hybrid DFT (HSE06) predicts that Sb_Sn (site 2 of 3) in ordered Sn0.5Ge0.5Te (C2) (1 in 9) (remark: doubtful: it includes the strain energy of another functional's geometry) has a substitutional energy of 1.15 eV.

DFT (r2SCAN) predicts that In10Sn4Bi (I4/m) has a lattice parameter a of 11.00 Å, a unit-cell parameter c of 7.739 Å, a density of 6.500 g/cm3, a mean nearest-neighbour (NN) spacing of 3.116 Å and a minimum interatomic distance of 3.105 Å.

DFT (PBEsol) predicts that Mg3La3PdIn2 (P-62m) has a wavenumber of the lowest-lying optical phonon at the Brillouin zone centre (negative if imaginary) of 69.81 cm-1.

DFT (PBEsol) predicts that the (010) facet of double perovskite Ca2FeMoO6 (5.5 Å film) has an electron affinity χ of 3.19 eV.

EV93 gives the (11-20) facet of ErTlSe2 (R-3m) (4.1 Å film) a magnetic moment of 0.75 μB/atom.

DFT (r2SCAN) gives Sc_Hf in hafnium pentatelluride (HfTe5) (Cmcm) (1 in 6) (remark: doubtful: it includes the strain energy of another functional's geometry) a substitutional energy of -0.44 eV.

Experiment gives bulk BaZnOS (orthorhombic) a band gap of 3.9 eV. HSE12 gives the (11-20) facet of barium zinc oxysulfide (BaZnOS) (P3m1) (8.0 Å film) a theoretical band-gap energy of 3.91 eV.

DFT (r2SCAN) predicts that Ni2AuSe3 (P-3m1) has a density of states within about 0.4 eV of the Fermi energy of 0.336 states/eV per atom.

hybrid DFT (HSE06) gives Ba3Ti3PO8 (P1) (far pair) (remark: doubtful: it includes the strain energy of another functional's geometry) a pair interaction energy E_int (negative values indicate attraction) of -2.514 eV.

DFT (PBEsol) predicts that Zr_Ti^× (site 3 of 3) in Zr2Ti3NbN6 (Pm) (24-atom cell) has a density of states within about 0.4 eV of the Fermi energy of 0.377 states/eV per atom.

r2SCAN+SOC predicts that V_Al^× (4-fold site) in Ca2GaAl2 (C2/m) (30-atom cell, from the pure elements) has a formation energy E_f of 1.25 eV.

SCAN+rVV10 predicts that Nb3Au (Pm-3n) has a density of states within about 0.4 eV of the Fermi energy of 1.147 states/eV per atom.

PBEsol+D3 predicts that V_Se^× in MgCu2SnSe4 (I-42m) (32-atom cell) has a theoretical energy gap between occupied and unoccupied states of 0.165 eV.

DFT (PBEsol) predicts that W_Re in LiBa2ReN4 (P21/m) (1 in 4) has a theoretical widest band gap in the vicinity of the Fermi level of 1.720 eV and a theoretical energy gap between occupied and unoccupied states of 0.000 eV.

When Ba2HoNbO6 (Fm-3m) is measured, a = 8.439 Å (polycrystal, powder X-ray diffraction). DFT (PBEsol) predicts that Ba2HoNbO6 (Fm-3m) has a lattice parameter a of 8.396 Å.

hybrid DFT (HSE06) gives Cd_Au in BaAuSn3 (I4mm) (1 in 5) a density of states within about 0.4 eV of the Fermi energy of 0.267 states/eV per atom.